{"formula": "Hg6SSe5", "sg": "Cm", "xc": "Stillinger-Weber (force field)", "V/N [Å³/atom]": 28}
{"formula": "Ba2ScNbO6", "sg": "P4/mmm", "xc": "GGA-PBEsol", "compression modulus [GPa]": 156}
{"formula": "Ta4SnSe10", "sg": "R3m", "case": "+2.4% equibiaxial strain in (0001), other strain components zero", "xc": "PBE+D3(BJ)", "mean nearest-neighbour distance [angstrom]": 2.646, "shortest Se–X distance (X in the first shell) [angstrom]": 2.626, "longest Se–neighbour distance in the first coordination sphere [angstrom]": 2.715}
{"formula": "AgLiSO4", "sg": "P63", "xc": "PBEsol+D3", "theoretical E_g [eV]": 2.7}
{"formula": "tetrataenite (NiFe)", "xc": "PET-OMat-S (machine-learned potential)", "ΔE relative to P4mm [meV atom⁻¹]": -27.33}
{"formula": "Ba-122 (BaFe2As2)", "measured": "volume = 20.43 Å³/atom (293 K, diffraction)", "xc": "GGA-PBE", "remark": "doubtful", "V/N [Å³/atom]": 20}
{"formula": "MgZn2O3", "sg": "P3m1", "case": "-3% biaxial strain in the (0001) plane", "xc": "GGA-PBEsol", "remark": "without LO-TO splitting", "maximum zone-center phonon frequency (no LO-TO splitting) [cm-1]": 656}
{"formula": "Cd2As2O7", "sg": "Fd-3m", "xc": "MACE-MPA-0 (machine-learned potential)", "VRH shear modulus G [GPa]": 88.23, "Hill-averaged Young's modulus [GPa]": 227.3, "C11 [GPa]": 291.4, "C12 [GPa]": 122.5, "C44 [GPa]": 90.87, "Poisson's ratio from the Hill-averaged bulk and shear moduli": 0.288}
{"formula": "SrBiO2Br", "sg": "Cmcm", "xc": "GGA-PBEsol", "theoretical minimum direct energy gap [eV]": 3.417}
{"formula": "Ge3As4", "sg": "I-43d", "case": "+0.8% biaxial strain in the (001) plane", "xc": "GGA-PBEsol", "lowest optical phonon frequency at Γ (imaginary shown as negative) [cm-1]": 38.98}
{"formula": "LaBiSc2O6", "sg": "I-42m", "xc": "r²SCAN", "theoretical minimum direct energy gap [eV]": 2.538}
{"formula": "Na2CoMo2O8", "sg": "P-1", "xc": "PBE+U", "E_form [eV atom⁻¹]": -2.0}
{"formula": "RuCoSi2", "sg": "P4/mmm", "case": "under 12 GPa", "xc": "GGA-PBEsol", "electronic DOS in a window of about ±0.2 eV centered on the Fermi energy [states/eV per atom]": 0.431}
{"formula": "MoSe2", "case": "two-dimensional crystal", "xc": "PBEsol+SOC", "theoretical E_g [eV]": 1.3}
{"formula": "ordered Sr0.5Ca0.5MgH4", "sg": "P-3m1", "case": "lattice fixed to that of SrMg2FeH8", "xc": "HSE03", "theoretical E_g [eV]": 1.0}
{"formula": "wurtzite InAs", "sg": "P63mc", "case": "+1.5% biaxial strain in the (0001) plane", "xc": "PET-OMAD-S (machine-learned potential)", "energy relative to the unstrained structure [meV atom⁻¹]": 4.101, "⟨σ_∥⟩ (tension positive) [GPa]": 1.522}
{"formula": "Sn4S5Se3", "sg": "Cm", "case": "-0.5% biaxial strain in the (001) plane", "xc": "GGA-PBEsol", "V/N [Å³/atom]": 24}
{"formula": "HfZrO4", "sg": "C2/m", "xc": "GGA-PBE", "a [angstrom]": 11.95, "unit-cell edge length b [angstrom]": 3.603, "c-axis lattice parameter [angstrom]": 6.241, "calculated density [g cm⁻³]": 8.378, "mean nearest-neighbour distance [angstrom]": 2.196, "lattice parameter β (conventional cell) [degrees]": 100.0}
{"formula": "B2NP", "sg": "R3m", "case": "(11-20) plane strained biaxially by -0.8%", "xc": "PET-MAD-S 1.6 (machine-learned potential)", "energy relative to the unstrained structure [meV atom⁻¹]": 1.987, "⟨σ_∥⟩ (tension positive) [GPa]": -4.567}
{"formula": "ordered Sn0.5Ge0.25Si0.25", "sg": "Pmm2", "xc": "GGA-PBEsol", "remark": "doubtful: it includes the strain energy of another functional's geometry", "E_form [eV atom⁻¹]": 0.1}
{"formula": "AlPd6Au", "sg": "P4/mmm", "xc": "EAM (force field)", "V/N [Å³/atom]": 15}
{"formula": "monoclinic AlNbO4", "case": "uniaxially strained by +1% along [100], zero transverse strain", "xc": "GGA-PBE", "remark": "doubtful", "hole eff. mass (directional harmonic avg.) [m₀]": 3.124}
{"formula": "GeSi2", "sg": "Imma", "xc": "GGA-PBEsol", "compression modulus [GPa]": 85}
{"formula": "AuSi4", "sg": "Ccce", "case": "at 2.5 GPa", "xc": "GGA-PBEsol", "a [angstrom]": 5.559, "unit-cell edge length b [angstrom]": 10.05, "c-axis lattice parameter [angstrom]": 5.599, "calculated density [g cm⁻³]": 6.566, "mean nearest-neighbour distance [angstrom]": 2.432, "shortest Si–X distance (X in the first shell) [angstrom]": 2.401}
{"formula": "ordered AgGa0.5Al0.5O2", "sg": "C2/m", "xc": "GGA-PBEsol", "lowest optical phonon frequency at Γ (imaginary shown as negative) [cm-1]": -54.46}
{"formula": "antifluorite Li2Te", "sg": "Fm-3m", "case": "-4.5% uniaxial strain along [001]", "xc": "GGA-PBE", "energy relative to the unstrained structure [meV atom⁻¹]": 5.954, "axial stress under uniaxial loading (tensile positive) [GPa]": -1.759}
{"formula": "InGa3N3As", "sg": "P3m1", "xc": "LDA", "V/N [Å³/atom]": 15}
{"formula": "ordered MoS0.25Se1.75", "sg": "Cm", "case": "under uniaxial strain of -1.6% in the [010] direction", "xc": "PET-OMat-S+D3(BJ) (machine-learned potential)", "energy relative to the unstrained structure [meV atom⁻¹]": 2.572, "axial stress under uniaxial loading (tensile positive) [GPa]": -2.718}
{"formula": "ordered AlAs0.5Sb0.5", "sg": "P-4m2", "xc": "GGA-PBEsol", "calculated density [g cm⁻³]": 4.014, "mean nearest-neighbour distance [angstrom]": 2.533, "a [angstrom]": 4.185, "c-axis lattice parameter [angstrom]": 5.919, "⟨d_NN⟩ (Al site, 4-fold coordination) [angstrom]": 2.565}
{"formula": "Ni3Sn2Sb2", "sg": "C2/m", "case": "(001) plane strained biaxially by +2%", "xc": "PET-OMat-S (machine-learned potential)", "energy relative to the unstrained structure [meV atom⁻¹]": 5.622, "⟨σ_∥⟩ (tension positive) [GPa]": 2.425}
{"formula": "LiAgSe", "sg": "P21", "case": "(001) plane strained biaxially by +1.5%", "xc": "GGA-PBEsol", "energy relative to the unstrained structure [meV atom⁻¹]": 1.447, "⟨σ_∥⟩ (tension positive) [GPa]": 0.914}
{"formula": "Cu5Ta3", "sg": "P-6m2", "xc": "GGA-PBEsol", "V/N [Å³/atom]": 14}